DFT results

HSE06 hybrid DFT gives HfV2Ga4 (space group I4/mmm) an average DOS within approximately ±0.2 eV of the Fermi level of 0.261 states/eV per atom.
r2SCAN+rVV10 predicts that an ultrathin sheet of monoclinic TaGaOCl4 (space group C2) (number of layers: 3) has an electron band mass of 0.76 m0.
SCAN gives a neutral Al vacancy in ZrRuAl (space group P31m) (27-atom cell) an average DOS within approximately ±0.4 eV of the Fermi level of 0.644 states/eV per atom.
SevenNet-l3i5 (machine-learned potential) predicts that Zr2Ni2Ag (space group P4/mbm) has a ΔEf of -0.4 eV atom⁻¹.
r2SCAN meta-GGA predicts that rhombohedral CaUO4 has a mean atomic volume of 13 Å3/atom.
HSE06 hybrid DFT gives a neutral Si-site vacancy (VSi) in orthorhombic Mg2SnSiN4 (space group P2221) (32 atoms per supercell) (remark: doubtful: two programs disagree under PBEsol) a calculated largest eigenvalue gap in the neighborhood of the Fermi level of 1.254 eV and a total spin magnetic moment of the cell of 4 μ_B.
r2SCAN meta-GGA predicts that an orthorhombic IrRh2In3(010) slab (space group Cmmm) (19.7 Å thin film) has an average DOS within approximately ±0.2 eV of the Fermi level of 0.419 states/eV per atom.
r2SCAN meta-GGA predicts that orthorhombic TaNb2Ru3GeSi2 (space group Amm2) has an average DOS within approximately ±0.4 eV of the Fermi level of 0.617 states/eV per atom.
SOGGA gives an orthorhombic CsNa2F3(010) slab (space group Immm) (9.1 Å thin film) an E_vac − E_VBM of 6.0 eV.
SevenNet-l3i5 (machine-learned potential) predicts that rhombohedral FeCo2Ni2 (space group R-3m) has a mean atomic volume of 11 Å3/atom.
DFT (PBEsol) gives the (100) surface of InGaSSe (space group Pmn21) (5.8 Å film) an E_vac − E_VBM of 5.4 eV.
When Ni3V2O8 (Cmce) is measured, the ordered moment is 2.28 μB (single crystal, for Ni, 0.1 K, single-crystal neutron diffraction). TM predicts that kagome-staircase Ni3V2O8 has a maximum local spin moment of 1.601 μ_B.
r2SCAN+rVV10 gives rhombohedral Sc6TaO12 (space group R-3) a mean atomic volume of 11 Å3/atom.
HISS gives a tetragonal Nb5Mn(101) slab (space group P4/mmm) (9.1 Å thin film) an average DOS within approximately ±0.2 eV of the Fermi level of 0.692 states/eV per atom.
In the lab, SrTiO3 (cubic perovskite, Pm-3m) shows an ionisation energy of 7.5 eV ((001) face, photoelectron spectroscopy). HSE06 hybrid DFT gives a rhombohedral SrTiO3(10-11) slab (space group R-3) (8.9 Å thin film) an E_vac − E_VBM of 5.5 eV.
mBEEF predicts that a neutral Ag antisite on the Au site (AgAu) in tetragonal AuAg2Sn (space group P4/mmm) (32 atoms per supercell) has an average DOS within approximately ±0.4 eV of the Fermi level of 0.292 states/eV per atom.
r2SCAN meta-GGA gives a tetragonal Mg2TiAu3(110) slab (space group P4/mmm) (8.9 Å thin film) an average DOS within approximately ±0.2 eV of the Fermi level of 0.552 states/eV per atom and a maximum local spin moment of 1.220 μ_B.
DFT (PBEsol) predicts that a neutral Sn vacancy (next to 2 Ge and 2 Si) in SnGe6Si (space group Cm) (32-atom cell) has an average DOS within approximately ±0.4 eV of the Fermi level of 0.194 states/eV per atom.
DFT-LDA gives triclinic TiAuZnGa (space group P-1) a mean atomic volume of 15 Å3/atom.
HISS predicts that an ultrathin sheet of orthorhombic AgC4N3 (space group Ima2) (number of layers: 2) has an electron band mass of 1.32 m0.
TM predicts that tetragonal CoPt5Ni4 (space group P4/mmm) (remark: doubtful: it includes the strain energy of another functional's geometry) has a ΔEf of -0.1 eV atom⁻¹.
HSE06 hybrid DFT predicts that triclinic WMo2VTe8 (space group P1) has an average DOS within approximately ±0.4 eV of the Fermi level of 0.226 states/eV per atom, a spin polarization near the Fermi level of -14.02 % and a maximum local spin moment of 1.691 μ_B.
r2SCAN meta-GGA predicts that Zn substituting for Pd in TiPdAu6 (space group C2/m) (1 in 4) has a ΔE_sub of -0.1 eV.
HSE06 hybrid DFT predicts that a neutral W antisite on the Si site (WSi) (next to 2 Mo, 8 Si and 4 W) in tetragonal WMoSi2 (space group P4mm) (32-atom cell, μi = μi(pure element)) (remark: doubtful: it includes the strain energy of another functional's geometry) has a formation energy E_f of 2.9 eV.
r2SCAN meta-GGA gives trigonal MnFe2Co2 (space group P3m1) an average DOS within approximately ±0.4 eV of the Fermi level of 1.235 states/eV per atom, a spin polarization near the Fermi level of -35.93 % and a maximum local spin moment of 2.786 μ_B.
HISS gives a cubic Rh2NiGe(110) slab (space group Fm-3m) (8.3 Å thin film) (remark: doubtful: the run may have ended in a false, metastable or unconverged electronic or spin state) a work function φ of 4.7 eV.
N12 gives a Cd-for-In substitution (CdIn) in delafossite AgInO2 (space group R-3m) (substitution level 1/7) (remark: doubtful) a total spin magnetic moment of the cell of 0.000 μ_B and a maximum local spin moment of 0.000 μ_B.
r2SCAN+D3(BJ) gives yavapaiite-type BaHfP2O8 a calculated largest eigenvalue gap in the neighborhood of the Fermi level of 5.681 eV and a calculated energy of the lowest unoccupied state relative to the highest occupied state of 5.681 eV.
HSEsol predicts that a trigonal Al4AsSb3(11-20) slab (space group P3m1) (4.3 Å thin film) has an EA of 3.6 eV.
OFR2 gives cubic V2Al3 (space group P4132) (remark: doubtful: it includes the strain energy of another functional's geometry) a ΔEf of -0.2 eV atom⁻¹.
HSE06 hybrid DFT predicts that a film with its surfaces parallel to the (001) planes of CrAl2 (about 12 Å thick, with gallium in place of the outermost aluminum) (remark: doubtful) has a work function φ of 4.6 eV.
r2SCAN meta-GGA gives a tetragonal Hf5Ru4Co(101) slab (space group P4/mmm) (12.5 Å thin film) a work function φ of 3.6 eV.